DFT-PBEsol gives NaMnAs in P4/nmm, #129 a lattice parameter a of 4.023 angstrom and a lattice constant c of 7.034 angstrom. When it is measured, a = 4.206, c = 7.077 Å (neutron powder diffraction).

r²SCAN+rVV10 predicts that TaMoSe4 in C2/m, #12 (remark: doubtful) has a near-Fermi-level density of states (DOS, window half-width ≈ 0.4 eV) of 0.455 states/eV per atom.

DFT (r2SCAN) gives a Ge_{N} center (next to 1 Al and 5 Sc) in Sc3AlN4 in Cmmm, #65 (1 in 16) a lattice parameter a of 6.322 angstrom, a lattice parameter b of 8.978 angstrom, a lattice constant c of 3.178 angstrom, an average of the 6 shortest interatomic distances from the doping site of 2.424 angstrom and an atomic volume change ΔΩ/Ω_0 of 5.190 %.

r²SCAN+rVV10 predicts that GeBiSbTe4 in R3m has a lattice parameter a of 4.282 angstrom, a lattice constant c of 42.12 angstrom, a crystallographic density D_x of 6.806 g/cm^3, a nearest-neighbor distance averaged over all atoms of 2.992 angstrom and an average interlayer spacing of 14.04 angstrom.

SevenNet-0 (machine-learned potential) predicts that a neutral V_{O} center (site 1 of 2) in SiO2 (silicon(IV) oxide) in P6_322, #182 (36-atom cell, O-rich) has an E_f of 5.3 eV.

WC gives a neutral H_{i} center in AlB2-type yttrium diboride (24-atom cell) a near-Fermi-level density of states (DOS, window half-width ≈ 0.4 eV) of 0.302 states/eV per atom.

DFT (r2SCAN) gives a Sr_{La} center in pyrochlore lanthanum dititanate in Fd-3m, #227 (1 in 8) (remark: doubtful: the moment doesn't fit the electron count, so bands are partly filled on this k-mesh) a M_tot per cell of 0.678 μ_B and a highest spin magnetic moment among all atomic sites of 0.069 μ_B.

DFT (LDA) predicts that a Zr_{Al} center (4-fold site) in theta-aluminium oxide (1 in 12) has a substitution energy of 2.5 eV.

PW91 gives an Au_{Pt} center in alpha-diplatinum silicide (1 in 16) (remark: doubtful: it includes the strain energy of another functional's geometry) a substitution energy of 1.3 eV.

DFT-PBE gives a neutral V_{Hf} center (site 1 of 2) in Hf2ZrTiN4 in Pmm2, #25 (32-atom cell) a near-Fermi-level density of states (DOS, window half-width ≈ 0.4 eV) of 0.358 states/eV per atom.

RPBE predicts that Heusler Ni2MnIn has a total magnetic moment per atom of 1.1 Bohr magnetons per atom. When it is measured, the saturation moment per atom is 1.085 μB (low-temperature magnetization).

r²SCAN+D3(BJ) gives HfSnS4 in P2/m, #10 a crystallographic density D_x of 5.146 g/cm^3, a nearest-neighbor distance averaged over all atoms of 2.544 angstrom, an average nearest-neighbor distance around Hf (CN = 6) of 2.555 angstrom and an average nearest-neighbor distance around Sn (CN = 6) of 2.569 angstrom.

DFT (r2SCAN) predicts that a Sn_{P} center (next to 4 Ga) in Ga2AlB2P5 in Cm, #8 (1 in 15) has a computed energy gap between occupied and unoccupied states of 0.000 eV.

PET-MAD-S 1.6 (machine-learned potential) predicts that the (010) surface of W2Si3Ge in Amm2 (9.1 Å film) has a surface energy σ of 2.0 J/m².

HSEsol gives WZ indium monophosphide a computed largest spacing between adjacent energy levels near the Fermi level of 1.411 eV and a computed energy gap between occupied and unoccupied states of 1.411 eV. In experiments on InP (P63mc), the band gap is 1.42 eV (nanostructure, 300 K, photoluminescence).

DFT-PBEsol predicts that Lu substituting for Y in GdYPt2Bi2 in R3m (1 in 4) has a substitution energy of 0.2 eV.

hybrid DFT (HSE06) predicts that a nanosheet of In6TeS5 (remark: doubtful) has an E_vac − E_VBM of 6.5 eV.

DFT-PBE gives an O_{Br} center in Li4Br3Cl in Pm-3m, #221 (1 in 12) a substitution energy of 1.7 eV.

DFT-PBEsol predicts that a Cs_{Rb} center in RbAu4In2 in I4/mcm, #140 (1 in 4) has a near-Fermi-level density of states (DOS, window half-width ≈ 0.4 eV) of 0.331 states/eV per atom.

RPBE+D3 gives the (11-20) face of Ga2PSb in R-3m, #166 (7.4 Å film) (remark: doubtful: it includes the strain energy of another functional's geometry) a surface energy σ of 0.7 J/m².

MACE-MPA-0 (machine-learned potential) predicts that the (010) face of m-zirconium oxide (5.2 Å film) has a surface energy σ of 2.1 J/m². Experiment gives ZrO2 (monoclinic, P21/c) a mean surface energy of 2.9 J/m² (surface enthalpy, hydrated surface, averaged over facets, calorimetry on nanoparticles).

DFT-PBE predicts that Mg substituting for Sn in Si2GeSn in P3m1 (25% Mg) has a near-Fermi-level density of states (DOS, window half-width ≈ 0.4 eV) of 0.179 states/eV per atom.

DFT-PBE gives the (10-10) surface of α-Ta2C in P-3m1 (10.8 Å film) a surface energy σ of 3.6 J/m².

HSE06@PBE gives the (110) face of GeSiO4 in I4_1md, #109 (8.7 Å film) an electron affinity χ of 5.2 eV.

DFT-PBEsol predicts that the (110) face of TiVN2 in P4/mmm, #123 (10.3 Å film) has a work function φ of 3.5 eV.

DFT-PBE predicts that Ge5Sn7 in Cm, #8 has a near-Fermi-level density of states (DOS, window half-width ≈ 0.4 eV) of 0.155 states/eV per atom.

DFT-PBE gives the (10-10) face of WN (tungsten mononitride) in P6_3mc, #186 (7.5 Å film) a work function φ of 4.3 eV. Experimentally, WN (phase not stated) has a work function of 5 eV.

DFT-PBE gives a neutral B interstitial in Ta4Co2N in Fd-3m (28-atom cell) a near-Fermi-level density of states (DOS, window half-width ≈ 0.4 eV) of 0.894 states/eV per atom, a spin polarization near the Fermi level of -8.80 %, a M_tot per cell of 4.686 μ_B and a highest spin magnetic moment among all atomic sites of 0.722 μ_B.

DFT-PBEsol gives the (11-20) face of WMoC in P3m1, #156 (4.6 Å film) a near-Fermi-level density of states (DOS, window half-width ≈ 0.2 eV) of 0.909 states/eV per atom.

r²SCAN0 predicts that Bi2Te3 (dibismuth tritelluride) in C2/m, #12 has a computed energy gap of 1.5 eV. Experimentally, Bi2Te3 (tellurobismuthite, R-3m) has a band gap of 0.15 eV.

DFT-PBEsol gives the (100) face of LiNO2 in Imm2, #44 (9.9 Å film) (remark: doubtful: it includes the strain energy of another functional's geometry) a surface energy σ of 0.1 J/m².

DFT-PBEsol gives a nanosheet of InTe (indium(II) telluride) an E_vac − E_VBM of 5.5 eV.